- As1 Ca1 In1 [P63/mmc, hexagonal]: DFT (PBEsol) (remark: without LO-TO splitting) highest phonon wavenumber at q = 0 (without LO–TO splitting) 220 1/cm
- ordered CuIn0.5Al0.5O2 [P-3m1, trigonal], in the Cu2GaAlO4 lattice: r2SCAN meta-GGA (remark: without LO-TO splitting) highest phonon wavenumber at q = 0 (without LO–TO splitting) 877 1/cm
- ordered AlP0.25Sb0.75 [Pmm2, orthorhombic], under biaxial strain of +1% in the (001) plane: MACE-MPA-0+D3(BJ) (machine-learned potential) (remark: without LO-TO splitting) highest phonon wavenumber at q = 0 (without LO–TO splitting) 381 1/cm
- C2 Mo1 Si1 [P3m1, trigonal]: PET-MAD-S 1.6 (machine-learned potential) (remark: without LO-TO splitting) highest phonon wavenumber at q = 0 (without LO–TO splitting) 808 1/cm
- rhombohedral Sb [R-3m], +2.25% shear strain between [0001] and [1-100]: DFT (PBEsol) (remark: without LO-TO splitting) highest phonon wavenumber at q = 0 (without LO–TO splitting) 137 1/cm [lab value: unstrained Sb (R-3m): highest zone-centre phonon 150.8 cm⁻¹ (single crystal, 290 K, femtosecond pump-probe reflectivity)]
- tetragonal PbTiO3 [P4mm, tetragonal], uniaxially strained by +1.6% along [001], zero transverse strain: DFT (PBE) (remark: without LO-TO splitting) highest phonon wavenumber at q = 0 (without LO–TO splitting) 756 1/cm [lab value: unstrained PbTiO3 (tetragonal, P4mm): highest zone-centre phonon 794 cm⁻¹ (single crystal, A1(LO3) mode, Raman)]
- TiAs [Fm-3m]: DFT (PBEsol) (remark: without LO-TO splitting) highest phonon wavenumber at q = 0 (without LO–TO splitting) 278 1/cm
- ordered HfVGe0.5Si0.5 [P4mm, tetragonal]: SevenNet-l3i5 (machine-learned potential) (remark: without LO-TO splitting) highest phonon wavenumber at q = 0 (without LO–TO splitting) 342 1/cm
- Mg3 Se1 Te2 [P3m1, trigonal]: PET-MAD-S 1.6 (machine-learned potential) (remark: without LO-TO splitting) highest phonon wavenumber at q = 0 (without LO–TO splitting) 312 1/cm
- Pb1 Zn2 [Fd-3m, cubic]: PET-OMat-S (machine-learned potential) (remark: without LO-TO splitting) highest phonon wavenumber at q = 0 (without LO–TO splitting) 158 1/cm
- AgSc2S4 [I4/mmm]: PET-OMat-S (machine-learned potential) (remark: without LO-TO splitting) highest phonon wavenumber at q = 0 (without LO–TO splitting) 395 1/cm
- Pb3C2Ge [P3m1]: PET-OMAD-S (machine-learned potential) (remark: without LO-TO splitting) highest phonon wavenumber at q = 0 (without LO–TO splitting) 476 1/cm